DFT results

- ordered Ba0.75Ca0.25Si2(10-11) slab in R32: r2SCAN surface energy per unit area 0.80 J/m^2
- gallium aluminum nitride (Ga2AlN3) in Imm2: HSE06 with spin-orbit coupling conduction-band-edge spin splitting calculated with HSE06 0.000 meV, HSE06 band-gap energy (SOC included) 3.60 eV, HSE06 spin-splitting energy ΔE at the VBM 0.000 meV, HSE06 k-linear spin-splitting coefficient at the VBM 0.00 eV Å, linear-in-k spin-splitting parameter of the conduction band edge from HSE06 0.00 eV Å, Eg^dir − Eg (HSE06+SOC) 0.00 eV; vs measured: Ga2AlN3 (alloy, P63mc): band gap 4.09 eV (film, photoluminescence peak)
- vanadium technetium boride (V3TcB4) in Pmm2: r²SCAN with the coupling to phonons Sommerfeld constant from r2SCAN with any spin-orbit coupling correction included 11.63 mJ/(mol K²)
- Y5Sb4Te in Immm: r²SCAN+rVV10, from the Fermi surface average unscreened plasma frequency 3.09 eV
- zinc aluminum telluride (Zn3Al2Te6) in R3: r²SCAN+rVV10 calculated density 5.15 g/cm^3, energy above the convex hull of competing phases 19 meV per atom, cohesive energy of the solid 3.03 eV per atom
- barium niobium gallium silicate in P321: r²SCANh enthalpy of formation -2.90 eV per atom
- hafnium zirconium nitride (Hf3ZrN) in Pm: phonons alone in r²SCAN, at 300 K electron λ_mfp (300 K, r2SCAN) 6.8 nm
- TlCuHfS3 in Cmcm: r2SCAN calculated band gap Eg 1.05 eV
- KBa4Bi3O in I4/mcm: r²SCANh electronic part of the relative permittivity (εel) 7.33, lowest zone-centre optical mode frequency 42 cm⁻¹, highest Γ-point phonon frequency including LO–TO splitting 320 cm⁻¹
- sodium lead bismuth oxide (NaPb2BiO6) in R3: r2SCAN shear modulus 43 GPa, Young's modulus (Y) 112 GPa
- yttrium zirconium nitride (YZr2N2) in Immm: r2SCAN calculated density 6.23 g/cm^3, energy above the convex hull of competing phases 47 meV per atom, cohesive energy of the solid 6.58 eV per atom, density of states at the Fermi energy 0.47 per eV per atom
- mercury cadmium oxide (HgCd2O3) in C2/m: r2SCAN shear modulus 20 GPa, Young's modulus (Y) 55 GPa
- MoTeSe in P-3m1: HSE06 calculated min. direct gap 1.65 eV, calculated band gap including spin-orbit coupling 0.88 eV
- SnMgAsP in I212121, temperature: 300, mass of: P, mass: 74.9: Boltzmann equation in r²SCAN, with P's mass set to 74.9 κl,avg (300 K, BTE, r2SCAN, mass of one element modified) 15.07 W m-1 K-1, largest principal value of the r2SCAN BTE lattice thermal conductivity tensor at 300 K with the mass of one element artificially altered 15.89 W m-1 K-1, κ_lat along the lowest-conductivity axis (T = 300 K, BTE, r²SCAN, mass of one atomic species changed) 14.26 W m-1 K-1, ratio of maximum to minimum directional lattice thermal conductivity at 300 K from the Boltzmann transport equation with r2SCAN and an altered atomic mass for one element 1.11, isotopically pure average lattice thermal conductivity at 300 K (r2SCAN, BTE, one element's mass changed) 15.40 W m-1 K-1, r²SCAN BTE mode-averaged phonon linewidth normalized by frequency at 300 K with mass substitution on one element 0.62 %
- In2ZnTeSe3 in P2/m: r²SCAN+rVV10 incompressibility 34 GPa
- tin tungsten oxide (Sn3WO6) in C2/c, gap: HSE06, wavelength: 405, thickness: 500: r²SCAN with spin-orbit coupling, by independent particles and with the shift to HSE06's gap, where absorption reaches 1 per μm threshold energy hν for an absorption coefficient of 1 per μm including the spin-orbit interaction 2.72 eV